Computed values

compound  space group  system  theory  remark  average volume per atom [Å3/atom]  experiment
TaH (tantalum monohydride)  Cccm  -  r2SCAN+rVV10  -  10.2  -
Cu5In  P-6m2  -  optPBE-vdW  -  14.4  -
ZrVSn  I4/mmm  -  r2SCAN+SOC  -  19.6  -
Ir2ZnGe  Fm-3m  -  rSCAN  -  13.8  -
CaH4O2Br2  C2/m  -  vdW-DF-cx  -  18.4  -
BaCu4As2  R-3m  -  PET-OMat-S (machine-learned potential)  -  18.2  volume = 18.09 Å³/atom (diffraction)
CaNiAg4  P-6m2  -  optPBE-vdW  -  20.0  -
Ba2BiNbO6  R-3  -  PBEsol  -  15.5  -
LiZrPtGa  F-43m  +1.5% equibiaxial strain in (001)  PBEsol  -  15.6  -
CsNa2LaI6  R3  -  r2SCAN  -  45.7  -
K2LiAlH6  Fm-3m  -  r2SCAN+D3(BJ)-ATM  -  11.5  -
MgYPtGe2  I-4m2  -  OFR2  -  18.3  -
MgCd2ZnSe4  P-42m  -  r2SCAN  -  26.6  -
Fe3MnB2  Fmm2  -  r2SCAN+rVV10  -  9.3  -
NaTaSe2  P-6m2  -  PET-OMat-S+D3(BJ) (machine-learned potential)  -  19.7  -
FeGa2Se4  I-42m  -  PET-OMat-S (machine-learned potential)  -  24.9  -
Sc4Te5Se  C2  -  AM05  -  28.7  -
CaAg  Cmcm  -  HSE06  -  27.8  volume = 27.22 Å³/atom (diffraction)
LaMnFePb2  I-4m2  -  r2SCAN  not the ground state  24.7  -
NbRu2Al  Fm-3m  -  r2SCAN  -  14.6  volume = 14.43 Å³/atom (diffraction)
Al3NiPt4  I4/mmm  -  r2SCAN  -  13.9  -
CuHg2BS4  I-4  +1.5% strain applied along the [100] axis  HSE06  -  19.4  -
AuNiO2  R-3m  -  SevenNet-l3i5 (machine-learned potential)  -  12.1  -
Hf2ZrSnSe8  P3m1  -  r2SCAN+D3(BJ)-ATM  -  25.8  -
SnGeSi8C2  Cm  -  PET-OMAD-S (machine-learned potential)  -  17.6  -
Ti2VSi2  P4/mbm  +0.5% strain applied along the [110] axis  PBEsol  -  14.2  -
CdInPSe  R3m  -4.5% strain applied along the [0001] axis  PBEsol  -  26.1  -
GaB2N2P  I-4m2  -  PET-OMat-S (machine-learned potential)  -  9.7  -
V2TaNbC4  P2/m  -  PBEsol  -  9.9  -
LaPdMnGe2  I-4m2  +1% equibiaxial strain in (110)  HSE06  -  20.0  -
Au2ZnSiS4  Pmn21  -2.4% equibiaxial strain in (001)  r2SCAN  -  20.5  -
PbCd3Se2Te2  Cm  -  HSE06  -  33.6  -